Computed values

Formula	Space group	System	Functional	Remark	Result	measured
Li2YScSe4	P2/m	-	DFT (LDA)	-	incompressibility 55 GPa	-
CuGa5Ru4	P4/mmm	-	DFT-PBEsol	-	elastic stiffness c33 301.4 GPa; elastic stiffness c44 94.85 GPa; isotropic Poisson ratio (VRH) 0.316; polycrystalline longitudinal elastic wave velocity vl 5.551 km s⁻¹; shear sound speed (polycrystalline) 2.882 km s⁻¹; Debye characteristic temperature from elastic data 405.3 K	-
AgCo7	P-6m2	-	DFT-r2SCAN	-	electronic density of states near the Fermi level (within about 0.2 eV) 0.757 states/eV per atom; electron spin polarization in an energy window around EF -68.46 %; largest local magnetic moment (spin contribution) 1.851 μB	-
ordered Ga0.25Sc0.25Al0.5N	I-4m2	-	DFT-HSE06	-	calculated minimum direct band gap 3.280 eV; orientationally averaged effective hole mass (harmonic average) 0.440 m_e	-
CuNi2PtTi4	P4mm	same cell size and shape as PtNi2CuAl4	DFT-HSE06	-	electronic density of states near the Fermi level (within about 0.2 eV) 0.750 states/eV per atom	-
CdGeP2	P-4m2	-	DFT-PBEsol	-	R(589 nm) 32.45 %; 589 nm refractive index 3.500; Im(ñ) at 589 nm 0.691; 193 nm refractive index 1.268; Im(ñ) at 193 nm 2.482	CdGeP2 (chalcopyrite, I-42d): refractive index 3.15 (at 10600 nm)
As2GeO7	P6_3/m	-	AK13	doubtful	orientationally averaged effective hole mass (harmonic average) 3.202 m_e	-
AlLi2O4Sc	R-3m	-	mBJ	-	calculated VBM–CBM gap 5.53 eV	-
HfZn3Zr2	P4/mmm	-	DFT-r2SCAN	-	volume 18.1 Å³/atom	-
ordered In0.25Al0.75Te	P6_3mc	-	B1WC	-	calculated minimum direct band gap 2.007 eV; median ħω of optical transitions 4.787 eV	-
rock-salt HgSe	Fm-3m	at 3 GPa	PET-OMat-S (machine-learned potential)	-	volume 23.3 Å³/atom	HgSe (F-43m) at ambient pressure: volume 28.07 Å³/atom (diffraction)
Pd2Al	P63/mmc	-	DFT (LDA)	-	electronic density of states near the Fermi level (within about 0.2 eV) 0.276 states/eV per atom	-
Ga2MgO4	Cmce	-	MS1	-	volume 11.0 Å³/atom	-
C7H3ClN2O2	P-1	-	DD-RSH-CAM	-	calculated VBM–CBM gap 5.78 eV	-
Cr3Re4	I4/mmm	-	optPBE-vdW	doubtful: it includes the strain energy of another functional's geometry	formation energy 0.09 eV atom⁻¹	-
ordered Mg0.25Cd0.25Hg0.5Te	I-42m	-	optB88-vdW	-	formation energy -0.41 eV atom⁻¹	-
Sb2Y	P4/nmm	-	DFT-r2SCAN	-	electronic density of states near the Fermi level (within about 0.4 eV) 0.534 states/eV per atom	-
AtI7Zn4	Cm	-	DFT-r2SCAN	doubtful	CBM effective mass 0.40 m_e	-
phi-AgIn2	-	uniaxially strained by +1% along [110]	DFT-r2SCAN	doubtful: the k-mesh, or the interpolation on it, may be too coarse	unit cell dimension a 6.861 Å; lattice constant c 5.725 Å; average lateral strain -0.463 %	unstrained AgIn2 (I4/mcm): a = 6.881, c = 5.62 Å (X-ray diffraction)
Ag2CdGeSeTe3	Aem2	Cm-type order, 42% pairs of dissimilar atoms	DFT-r2SCAN	-	formation energy -0.24 eV atom⁻¹	-
YScSb	I4/mmm	-	N12	-	volume 24.4 Å³/atom	-
AlWN3	Pmc21	-	DFT-r2SCAN	-	CBM effective mass 0.79 m_e	-
As3B4GaPSb	P1	-	TM	-	calculated minimum direct band gap 1.670 eV	-
Cu4AgAl5	P4/mmm	+2.4% uniaxial strain along [110]	DFT-r2SCAN	doubtful: the cells may differ in a second way, such as a distortion that only some of them made, so their differences needn't come from the stated change	E(ε) − E(0) -1.169 meV atom⁻¹; uniaxial stress (+ tensile, − compressive) 0.371 GPa	-
Mn3Fe7Co2Pd2	P4mm	-	DFT-PBEsol	doubtful: the cells may be in different spin or electronic states, so their differences needn't come from the stated change	largest local magnetic moment (spin contribution) 2.636 μB	-
CaF5Ti	C2/c	-	DFT-PBEsol	-	formation energy -3.58 eV atom⁻¹	-
Ge3Sn8C	P3m1	-	PET-OMat-S (machine-learned potential)	-	volume 29.9 Å³/atom	-
VCuAl	P4/nmm	-1.5% biaxial strain in the (100) plane, other dimensions held	DFT-r2SCAN	doubtful	E(ε) − E(0) 6.951 meV atom⁻¹	-
LiPt2V	P4/mmm	-	DFT-PBEsol	-	ρ_calc 13.97 g/cc; mean nearest-neighbor separation 2.618 Å; unit cell dimension a 2.756 Å; average distance from the V site to its 12 nearest neighbors 2.670 Å	-
InGaAl3P5	R3m	+3.6% biaxial strain in the (0001) plane, other dimensions held	DFT-r2SCAN	-	orientationally averaged effective hole mass (harmonic average) 0.328 m_e; E(ε) − E(0) 33.24 meV atom⁻¹; average in-plane stress (tensile positive) 6.417 GPa	-
Ag2SSiTe3Zn	Cm	-	DFT-HSE06	-	calculated VBM–CBM gap 0.98 eV	-
Mg3HgZn2S6	P1	P1 order with 47% unlike pairs	DFT-PBEsol	-	formation energy -1.00 eV atom⁻¹	-